Computed values

Ge1 Mn1 Ni4 in C2/m, #12, (100) surface, 15.0 Å film
functional: HSE
total magnetic moment per atom: 1.05 μ_B/atom

Ba1 Br2 Hg1 O2 Pb1 in Cm, #8
functional: GGA-PBEsol
bulk modulus B0: 35 GPa

ZnBi2O4 in C2/m, (010) surface, 3.4 Å film
functional: GGA-PBEsol
VBM depth below vacuum: 5.59 eV

H1 K1 S1 in R3m, #160, (11-20) surface, 12.3 Å film
functional: mBEEF
conduction band minimum below the vacuum level: 1.51 eV

Br6 Cs2 K1 Mo1 in Fm-3m, #225
functional: GGA-PBEsol
remark: doubtful
conduction-band effective mass: 1.53 m0

Ga3Al2N2As3 in R3m, (11-20) surface, 7.3 Å film
functional: HSE03
remark: doubtful: it includes the strain energy of another functional's geometry
specific surface energy: 0.09 J m-2

Ge2 Pb1 Sr2 in Cmmm, #65
functional: r2SCAN+rVV10
formation energy per atom: -0.65 eV atom⁻¹

Ag1 Br3 in R-3m, #166, (11-20) surface, 6.3 Å film
functional: HSE
conduction band minimum below the vacuum level: 5.06 eV

Pb3Mn3P2TeO14 in P321, neutral Te-on-Pb antisite, 46-atom cell
functional: GGA-PBEsol
remark: not the ground state
total spin magnetic moment of the cell: 30 μB
maximum spin magnetic moment on a single atom: 4.083 μB

Pt3CuAl8 in C2/m
functional: HSE
DOS near EF (about ±0.4 eV): 0.315 states/eV per atom

Hf3 Te1 in P1, #1, neutral Hf vacancy defect (next to 10 Hf and 3 Te), 32-atom cell, Hf-rich
functional: PET-OMat-S (machine-learned potential)
energy of formation: 1.93 eV

YTaGe in P4/nmm, (100) surface, 6.0 Å film
functional: SevenNet-0 (machine-learned potential)
specific surface energy: 1.50 J m-2

Ba1 Co2 N2 in I4/mcm, #140, (101) surface, 10.0 Å film
functional: HSE
calculated E_gap: 0.00 eV

Ba2HfSe4 in I4/mmm, (100) surface, 10.2 Å film
functional: PET-OMAD-S (machine-learned potential)
specific surface energy: 0.36 J m-2

Mo2 Se8 Ta1 W1 in Cm, #8, neutral Mo antisite on the Se site (site 8 of 8), 24-atom cell
functional: HISS
DOS near EF (about ±0.4 eV): 0.021 states/eV per atom

HfTa4Nb5 in P4/mmm, (101) surface, 9.7 Å film
functional: r2SCAN+D3(BJ)-ATM+SOC
DOS near EF (about ±0.2 eV): 1.123 states/eV per atom

UAs in Pm-3m, (110) surface, 9.8 Å film
functional: HSE
remark: doubtful: it includes the strain energy of another functional's geometry
specific surface energy: 0.79 J m-2

S3 Sn2 in P21/m, #11, 2D sheet, 1 layer
functional: LDA
VBM depth below vacuum: 5.82 eV
experimental value: S3 Sn2 (Pnma): ionisation energy 4.66 eV (single crystal, 300 K, XPS)

In1 Na1 P1 in C2/m, #12
functional: HSE
calculated widest gap in the density of states around EF: 0.978 eV
calculated highest occupied to lowest unoccupied eigenvalue gap: 0.978 eV

In1 Lu1 Pd6 Sc3 Y1 in Imm2, #44
functional: GGA-PBEsol
DOS near EF (about ±0.4 eV): 0.591 states/eV per atom
GH: 37.37 GPa
aggregate Young's modulus Y (VRH): 101.4 GPa
maximum zone-centre phonon frequency ω_max of the modelled cell: 230.3 cm⁻¹
enthalpy of mixing ΔH_mix from the Immm end members YLu2Sc3Pd6 and YIn2Sc3Pd6: 9.292 meV atom⁻¹
Hill-averaged Poisson ratio: 0.357

Ni6 Ta1 Zn1 in P4/mmm, #123, neutral Ta vacancy defect, 32-atom cell
functional: r²SCAN
average nearest-neighbor outward relaxation at the defect site: -0.056 Å
maximum host-atom displacement: 0.064 Å

Pd6 Sn1 Sr2 in C2/m, #12
functional: GGA-PBEsol
bulk modulus B0: 103 GPa

Sc2 Te3 in P-1, #2, substitutional Hf impurity at the Sc site (site 2 of 5), 1 in 16
functional: HSE
calculated widest gap in the density of states around EF: 0.708 eV
calculated highest occupied to lowest unoccupied eigenvalue gap: 0.000 eV

AgCu5Zn4 in P4/mmm, Au substituting for Ag, 1 in 4
functional: r²SCAN
remark: doubtful
DOS near EF (about ±0.4 eV): 0.226 states/eV per atom

Co3 Fe1 Ni3 in P63/m, #176
functional: MEAM (force field)
V/N: 11.2 Å^3/atom

Ag1 Ni6 S8 in R-3, #148, substitutional Br impurity at the S site (next to 1 Ag and 3 Ni), 1 in 16
functional: GGA-PBEsol
energy of substitution: 0.29 eV

ordered MoSe1.6Te0.4, substitutional Sc impurity at the Mo site (site 4 of 5) in a sheet, 20% Sc
functional: GGA-PBEsol
remark: doubtful: the moment doesn't fit the electron count, so bands are partly filled on this k-mesh
total spin magnetic moment of the cell: 0.714 μB
maximum spin magnetic moment on a single atom: 0.201 μB

Ni1 Pd7 in Fm-3m, #225
functional: r²SCAN
lattice constant a: 7.744 Å

CoTeBr in Cm, Cl substituting for Te, 1 in 12
functional: PET-OMat-S (machine-learned potential)
remark: doubtful: it includes the strain energy of another functional's geometry
energy of substitution: 0.10 eV

Pd3 V1 in Pm-3m, #221, (111) surface, 6.6 Å film
functional: r2SCAN+rVV10
calculated E_gap: 0.00 eV

hafnon (HfSiO4)
functional: OFR2
V/N: 10.7 Å^3/atom
experimental value: volume 10.73 Å³/atom (diffraction)

Ag4CuIn in Amm2, (010) surface, 7.4 Å film
functional: HSE
calculated E_gap: 0.00 eV